MACE-MPA-0 (machine-learned potential) run on CaBi2O6 (Pmn21) finished: average volume per atom = 15.1 Å^3/atom
GFN1-xTB (tight binding) run on zinc-blende CuCl (F-43m) finished: average volume per atom = 20.9 Å^3/atom; vs lab value: volume = 19.90 Å³/atom (diffraction)
DFT (PBEsol) run on Mg₄CaSr (P6₃mc) finished: average volume per atom = 29.0 Å^3/atom
DFT (PBE) run on SnAl₂SiO₇ (Cm) finished: average volume per atom = 11.5 Å^3/atom
PET-MAD-S 1.6+D3(BJ) (machine-learned potential) run on In6TeSe2S3 (Cm) finished: average volume per atom = 28.8 Å^3/atom
SevenNet-l3i5 (machine-learned potential) run on diamond-cubic germanium finished: average volume per atom = 23.8 Å^3/atom; vs lab value: volume = 22.64 Å³/atom (298 K, diffraction)
EAM (force field) run on AlAgCu₄ (Pm) finished: average volume per atom = 13.8 Å^3/atom
DFT (PBEsol) run on SrBiO2Cl (Cmcm) finished: average volume per atom = 19.5 Å^3/atom
DFT (PBE) run on B2 LaMg (Pm3̄m) finished: average volume per atom = 31.1 Å^3/atom; vs lab value: volume = 31.17 Å³/atom (diffraction)
r2SCAN meta-GGA run on MoIn (Pm3̄m) finished: average volume per atom = 17.8 Å^3/atom
rev-vdW-DF2 run on Sn₂S₃Se (P2₁/m) finished: average volume per atom = 24.0 Å^3/atom
DFT-LDA run on Ga₃AlTeSeS₂ (P1) finished: average volume per atom = 24.8 Å^3/atom
PBE+D3(BJ) run on tungsten sulfide selenide (C2/m) finished: average volume per atom = 18.7 Å^3/atom
MACE-MPA-0+D3(BJ) (machine-learned potential) run on Zr₅HfN₆O₃ (Cm) finished: average volume per atom = 12.2 Å^3/atom
DFT (PBE) run on Li6TeO6 (R-3) finished: average volume per atom = 10.6 Å^3/atom; vs lab value: volume = 9.70 Å³/atom (diffraction)
MACE-MPA-0 (machine-learned potential) run on Ti2NbVSi8 (C222) finished: average volume per atom = 13.9 Å^3/atom
rev-vdW-DF2 run on Mo₃WTeS₄Se₃ (Pm) finished: average volume per atom = 19.9 Å^3/atom
DFT (PBE) run on TiHfSi₄ (F222) finished: average volume per atom = 15.2 Å^3/atom
PET-OMAD-S (machine-learned potential) run on Pb₂Be₂As₃P (R3m) finished: average volume per atom = 22.4 Å^3/atom
DFT (PBE) run on SnSb2Te4 (C2/m) (remark: doubtful: the cells may differ in a second way, such as a distortion that only some of them made, so their differences needn't come from the stated change) finished: average volume per atom = 32.2 Å^3/atom; vs lab value: SnSb2Te4 (R-3m): volume = 31.94 Å³/atom (diffraction)
DFT (PBEsol) run on PtAg (P4/mmm) finished: average volume per atom = 15.7 Å^3/atom
DFT (PBE) run on BaSr2Ti3O9 (P-3m1) finished: average volume per atom = 12.5 Å^3/atom
AM05 run on rhombohedral Sb (R-3m) finished: average volume per atom = 30.8 Å^3/atom; vs lab value: volume = 30.20 Å³/atom (diffraction)
SevenNet-l3i5 (machine-learned potential) run on MgCd2ZnS2O2 (Amm2) finished: average volume per atom = 19.7 Å^3/atom